First-principles data

face-centered cubic Au was studied in GGA-PBE, where its D_calc equals 17.98 g/cm^3 and its unit-cell edge length a equals 4.175 Å. In the lab, it shows a density of 19.3 g/cm³ (native gold) and a = 4.079 Å (fcc, 298 K, X-ray diffraction).
TaBiSn2O6 [No. 25] was studied in r²SCAN (remark: doubtful), where its orientationally averaged effective hole mass (harmonic average) equals 0.736 m_0.
Within optB88-vdW, β-Si3N4 [P63/m] (at 9 GPa) is found to have a calculated smallest direct gap of 4.699 eV. As measured, Si3N4 (Fd-3m) at ambient pressure has a band gap of 4.85 eV (powder, soft X-ray emission and absorption).
Ge2ZrSiO6 [P4/mmm] was studied in GGA-PBE, where its calculated bandgap energy equals 0.98 eV.
Within PET-OMAD-S (machine-learned potential), Li4C2PN3 [Amm2] (+2.4% uniaxial strain along [001]) is found to have an average volume per atom of 14.4 Å³/atom.
Within Tersoff (force field), ordered Si0.5Ge0.5 [No. 164] (+2.4% biaxial strain parallel to (0001)) (remark: without LO-TO splitting) is found to have a top zone-centre optical mode of 503 cm^-1. In experiments on Si0.5Ge0.5 (diamond-type random alloy, Fd-3m), the highest zone-centre phonon is 490 cm⁻¹ (film, 300 K, Raman scattering).
InZnScO4 [No. 160] (uniaxial strain ∥ [11-20]: -0.8%) was studied in r2SCAN+rVV10, where its average volume per atom equals 12.5 Å³/atom.
PbEuTe2 [No. 166] (uniaxial strain ∥ [0001]: -0.8%) was studied in PET-OMat-S (machine-learned potential), where its average volume per atom equals 35.7 Å³/atom.